[PBE] Fe4Co3Ni in No. 123: magnetization M = 2.16 μB/atom
[PBE+D3(BJ)] InTaS2Se2 in Pm: V/N = 23.4 Å³/atom
[r2SCAN+rVV10] VN in No. 194: average DOS within approximately ±0.2 eV of the Fermi level = 0.497 states/eV per atom
[r2SCAN] Ba3SrTa2O9 in No. 164, +1.6% equibiaxial strain in (11-20): me* = 0.68 m_0
[PBEsol] Ni3Sn4 in C2/m, +1.6% biaxial strain in the (010) plane: cell length a = 12.29 angstrom, b lattice parameter = 3.968 angstrom, lattice constant c = 5.262 angstrom, crystal density = 8.730 g cm⁻³, average nearest-neighbor distance = 2.576 angstrom, shortest Ni nearest-neighbour distance = 2.539 angstrom [expt.: Ni3Sn4 (C2/m): a = 12.214, b = 4.06, c = 5.219 Å (diffraction, on the paper's own axes); unstrained Ni3Sn4 (C2/m): density = 8.65 g/cm³ (298 K)]
[LDA] Sn2ZrTiO6 in No. 99: formation energy per atom = -2.71 eV/atom
[PBEsol] α-CdSO4: me* = 0.42 m_0
[PBE] MnBiSbTe4, freestanding sheet, isotropic in-plane strain of +2.4%: EA = 4.37 eV